Computed values

| Formula | Space group | Method | Result | measured |
|---|---|---|---|---|
| sodium fluoride | P42/m | r²SCAN+rVV10 | density 2.57 g/cm³; energy above competing phases 39 meV/atom; cohesive energy 3.95 eV/atom | NaF (Fm-3m): cohesive energy = 761 kJ/mol (heats of formation); NaF (phase not stated): density = 2790 kg/m³, or 2.79 g/cm³ (single crystal, cubic m3m) |
| AgMgAuO4 | Imma | r²SCAN | energy above competing phases 134 meV/atom | - |
| TiPd3 | I4/mmm | r²SCAN | phonon-limited resistivity at 300 K 14.3 μΩ cm | - |
| fluorite-type cobalt disilicide | Fm-3m | r²SCAN | volume 12.5 Å³/atom | volume = 12.87 Å³/atom (diffraction) |
| AgCd2GaTe4 | I-42m | r²SCAN+rVV10 | density 5.86 g/cm³; cohesive energy 2.76 eV/atom | - |
| CsCuHgTe2 | I-4m2 | r²SCAN | net magnetic moment 0.00 μB/atom | - |
| ordered GeAs0.75P1.25 | Cm | optB86b-vdW | formation energy -0.01 eV/atom | - |
| GaGeSe | R-3m | r²SCAN+rVV10 | density 5.11 g/cm³; cohesive energy 3.71 eV/atom | - |